{"compound": "Pb₃ZrTi₂O₉", "space_group": "#6", "system": "[010] axis strained uniaxially by -0.5%", "method": "PBE", "calculated smallest direct gap [eV]": 2.305}
{"compound": "Li₂PtF₆", "space_group": "#136", "system": "biaxially strained by +3% in the (001) plane", "method": "PBE", "volume [Å³ per atom]": 12.1, "experiment": "unstrained Li2PtF6 (P42/mnm): volume 10.93 Å³/atom (150 K, diffraction)"}